At the HSE06 level, a Ta-on-Ti substitution (Ta_Ti) in half-Heusler TiRhSb (substituted fraction x = 1/8) shows a computed largest gap near EF of 1.411 eV and a computed energy of the lowest unoccupied state relative to the highest occupied state of 0.000 eV. At the r2SCAN level, a Sr-on-Rb substitution (Sr_Rb) in Au1 C2 Rb1 (P4/mmm) (substituted fraction x = 1/8) shows a computed largest gap near EF of 2.072 eV and a computed energy of the lowest unoccupied state relative to the highest occupied state of 0.000 eV. According to DD-r2SCANH, CsTlZn2Sb2 (P-3m1) has a computed largest gap near EF of 0.932 eV and a computed energy of the lowest unoccupied state relative to the highest occupied state of 0.932 eV. At the r2SCANh level, Rb substituting for Cs in Cs2MoCl4Br2 (I4/mmm) (1 in 8) (remark: doubtful) shows a computed largest gap near EF of 1.106 eV. According to HSE06, a P-on-S substitution (P_S) (next to 1 Hf) in Ba2 Hf1 O1 S3 (Immm) (substituted fraction x = 1/15) has a computed largest gap near EF of 1.576 eV, a computed energy of the lowest unoccupied state relative to the highest occupied state of 1.576 eV, a total spin moment per cell of 1 Bohr magnetons and a highest spin moment of any atom of 0.553 Bohr magnetons. At the HISS level, Ge1 Mg1 O8 P2 (C2/m) shows a computed largest gap near EF of 6.655 eV and a computed energy of the lowest unoccupied state relative to the highest occupied state of 6.655 eV. According to B1WC, Ga3Al2P2Sb3 (Cm) has a computed largest gap near EF of 1.317 eV and a computed energy of the lowest unoccupied state relative to the highest occupied state of 1.317 eV. According to r2SCAN+D4, neutral Te on the Se site (Te_Se) in Cd3 Se2 Te1 (I-4m2) (periodic cell with 30 atoms) has a computed largest gap near EF of 1.007 eV and a computed energy of the lowest unoccupied state relative to the highest occupied state of 1.007 eV. When undoped Pb3O4 (red lead, P42/mbc) is measured, the band gap is 2.14 eV. At the HISS level, Hf substituting for Pb (6-fold site) in Pb3O4 (P42/mbc) (1 in 12) shows a computed largest gap near EF of 2.837 eV and a computed energy of the lowest unoccupied state relative to the highest occupied state of 2.837 eV. According to DD-r2SCANH, a neutral missing Se atom (v_Se) (site 1 of 3) in ordered GaTe₀.₁₂₅Se₀.₃₇₅S₀.₅ (Pm) (periodic cell with 32 atoms) has a computed largest gap near EF of 1.187 eV and a computed energy of the lowest unoccupied state relative to the highest occupied state of 1.187 eV. When undoped O8 Sr3 V2 (R-3m) is measured, the band gap is 3.45 eV (powder, 295 K, UV-visible diffuse reflectance). At the r2SCAN level, a Mg-on-vanadium substitution (Mg_V) in O8 Sr3 V2 (R-3m) (substituted fraction x = 1/4) shows a computed largest gap near EF of 2.136 eV. As measured, undoped Br3 Hg2 Te1 (P21/c) has a band gap of 2.03 eV (optical absorption edge). According to rVV10, a neutral missing Te atom (v_Te) in Br3 Hg2 Te1 (P2₁/c) (periodic cell with 24 atoms) has a computed largest gap near EF of 1.166 eV and a computed energy of the lowest unoccupied state relative to the highest occupied state of 1.166 eV. According to HSE06, Pb substituting for Fe (site 2 of 2) in RbKFe2Se4 (C2) (1 in 8) has a computed largest gap near EF of 1.133 eV, a computed energy of the lowest unoccupied state relative to the highest occupied state of 1.133 eV, a total spin moment per cell of 4 Bohr magnetons and a highest spin moment of any atom of 3.757 Bohr magnetons. At the HISS level, a Br-on-Cl substitution (Br_Cl) (site 2 of 2) in Cl4 Hg1 Ti2 (P-1) (substituted fraction x = 1/16) (remark: doubtful: the cells may differ in a second way, such as a distortion that only some of them made, so their differences needn't come from the stated change) shows a computed largest gap near EF of 0.913 eV and a computed energy of the lowest unoccupied state relative to the highest occupied state of 0.913 eV. According to LDA, Sb substituting for Se (next to 2 Mg and 2 Zn) in Mg3Zn3S4Se2 (Cm) (1 in 6) (remark: doubtful) has a computed largest gap near EF of 0.671 eV. At the PBE0 level, N4 Ta2 Zn1 (Fd-3m) shows a computed largest gap near EF of 1.776 eV and a computed energy of the lowest unoccupied state relative to the highest occupied state of 1.776 eV. In experiments on Bi1 Nb1 O4 (P-1), the optical gap is 3.36 eV (at an unstated temperature, by diffuse reflectance, on a polycrystal). According to v2-sregTM, an Ag-on-Bi substitution (Ag_Bi) (6-fold site) in Bi1 Nb1 O4 (P-1) (substituted fraction x = 1/4) has a computed largest gap near EF of 1.910 eV and a computed energy of the lowest unoccupied state relative to the highest occupied state of 0.719 eV. Experimentally, undoped AgInTe2 (I-42d) has a band gap of 1.0 eV (bulk). At the HSE06 level, a Sc-on-Ag substitution (Sc_Ag) in chalcopyrite AgInTe₂ (substituted fraction x = 1/8) shows a computed largest gap near EF of 0.922 eV and a computed energy of the lowest unoccupied state relative to the highest occupied state of 0.000 eV. According to HSE06, ordered Cd₀.₇₅Zn₀.₂₅Se₀.₇₅Te₀.₂₅ (Pm) has a computed largest gap near EF of 1.542 eV and a computed energy of the lowest unoccupied state relative to the highest occupied state of 1.542 eV. At the GW (G0W0 from r2SCAN) level, N substituting for O in Na2H4AlO4Cl (P4/nmm) (1 in 16) (remark: doubtful) shows a computed largest gap near EF of 5.242 eV. According to HSE06, neutral O in an interstitial position (Oᵢ) in Al1 Ga5 N3 Sb3 (Cm) (periodic cell with 36 atoms) has a computed largest gap near EF of 0.535 eV and a computed energy of the lowest unoccupied state relative to the highest occupied state of 0.535 eV. At the r2SCAN level, a neutral missing Se atom (v_Se) (next to 2 Cd and 2 Zn) in ordered Mg₀.₂₅Cd₀.₂₅Zn₀.₅Se (Pmm2) (periodic cell with 32 atoms) shows a computed largest gap near EF of 1.804 eV and a computed energy of the lowest unoccupied state relative to the highest occupied state of 1.804 eV. According to HSE06, a neutral Pb vacancy (site 1 of 4) in Pb4Cd3S5Te2 (P1) (28-atom cell) has a computed largest gap near EF of 1.234 eV and a computed energy of the lowest unoccupied state relative to the highest occupied state of 0.000 eV. According to HSE06, neutral Rh on the Co site (Rh_Co) in Co3 Rh1 Sb12 (R-3) (periodic cell with 32 atoms) has a computed largest gap near EF of 0.476 eV and a computed energy of the lowest unoccupied state relative to the highest occupied state of 0.476 eV. At the DD-r2SCANH level, a Si-on-B substitution (Si_B) in B1 K1 O2 (R-3c) (substituted fraction x = 1/12) shows a computed largest gap near EF of 4.126 eV, a computed energy of the lowest unoccupied state relative to the highest occupied state of 4.074 eV, a total spin moment per cell of 1 Bohr magnetons and a highest spin moment of any atom of 0.130 Bohr magnetons. At the HISS level, a Ni-on-Sn substitution (Ni_Sn) in Cd2 O4 Sn1 (Pbam) (substituted fraction x = 1/4) shows a computed largest gap near EF of 2.960 eV and a computed energy of the lowest unoccupied state relative to the highest occupied state of 2.960 eV. At the PBE0-1/3 level, O2 Sn3 Sr9 (P-3m1) shows a computed largest gap near EF of 1.233 eV and a computed energy of the lowest unoccupied state relative to the highest occupied state of 1.233 eV. In the lab, undoped Lu2SiO5 (C2/c) shows an optical gap of 6.6 eV (8 K). At the HSE06 level, Ce substituting for Lu (site 2 of 2) in Lu2SiO5 (P21/c) (1 in 8) (remark: doubtful) shows a computed largest gap near EF of 3.572 eV. At the r2SCAN+rVV10 level, a Be-on-Ge substitution (Be_Ge) in beta-Ge₃N₄ (P6₃/m) (substituted fraction x = 1/18) shows a computed largest gap near EF of 1.877 eV and a computed energy of the lowest unoccupied state relative to the highest occupied state of 0.000 eV. According to HSE06, a Pb-on-Ga substitution (Pb_Ga) (site 1 of 5) in ordered In₀.₃₇₅Ga₀.₆₂₅P₀.₂₅As₀.₇₅ (P1) (substituted fraction x = 1/10) has a computed largest gap near EF of 0.230 eV and a computed energy of the lowest unoccupied state relative to the highest occupied state of 0.000 eV. At the HSE06 level, a Si-on-Ge substitution (Si_Ge) (site 1 of 2) in Ge3 Hf3 N8 (C2) (substituted fraction x = 1/6) shows a computed largest gap near EF of 2.971 eV and a computed energy of the lowest unoccupied state relative to the highest occupied state of 2.971 eV. According to r2SCAN+rVV10, an As-on-P substitution (As_P) in Al1 H1 P1 Rb1 (P6₃mc) (substituted fraction x = 1/18) has a computed largest gap near EF of 2.421 eV and a computed energy of the lowest unoccupied state relative to the highest occupied state of 2.421 eV.